Computed values

With GGA-PBEsol, we obtain for rhombohedral GaFeLa2O6 (#148) (remark: doubtful) a CBM effective mass of 3.55 m_e. Calculations on monoclinic Cu4CdMgO6 (#8) with GGA-PBE yield an average of the 4 shortest interatomic distances from the Cu site of 1.972 Å. Calculations on trigonal Al2AsSb (#156) with GGA-PBEsol yield a bulk elastic modulus of 61 GPa. With r²SCAN, we obtain for cubic germanium(II) telluride (#225) a ρ of 6.251 g cm⁻³, a mean nearest-neighbour distance of 2.985 Å, a cell parameter a of 5.970 Å and an average of the 6 shortest interatomic distances from the Te site of 2.985 Å. Measurements on GeTe (Fm-3m) find a density of 6.16 g/cm³ (cubic, 298 K) and a = 5.996 Å (rock salt). With PET-OMat-S (machine-learned potential), we obtain for cubic SnAgLi2 (#216) a lowest zone-center optical phonon frequency (negative if imaginary) of 117.5 cm-1. Calculations on rhombohedral AlPt2Ti2P (#160) with LDA yield a CBM effective mass of 0.51 m_e. Calculations on GaAl3N4 (Cm) with GGA-PBEsol yield a shortest N nearest-neighbour distance of 1.885 Å and a maximum distance from N to its first-shell neighbors of 1.952 Å. With PET-MAD-S 1.6+D3(BJ) (machine-learned potential), we obtain for cubic CsPbCl3 (Pm-3m) a cell volume per atom of 35.9 Å3/atom. As measured, it has a volume of 35.22 Å³/atom (diffraction). Calculations on GaAlAsSb (R3m) with LDA (remark: without LO-TO splitting) yield a highest Γ-point phonon frequency of 362 cm-1. Calculations on copper monobromide-IV ((001) in-plane biaxial strain of +0.75%) with r2SCAN+D3(BJ) yield a calculated bandgap of 1.35 eV. In the lab, unstrained CuBr (cubic, F-43m) shows a band gap of 2.94 eV (300 K, direct). Calculations on cubic Cs3Sb (Fm-3m) (at 2 GPa) with PET-OMAD-S (machine-learned potential) yield a cell volume per atom of 40.3 Å3/atom. Calculations on trigonal Zn5MnTe6 (#156) with PET-OMat-S (machine-learned potential) yield a cell volume per atom of 30.0 Å3/atom.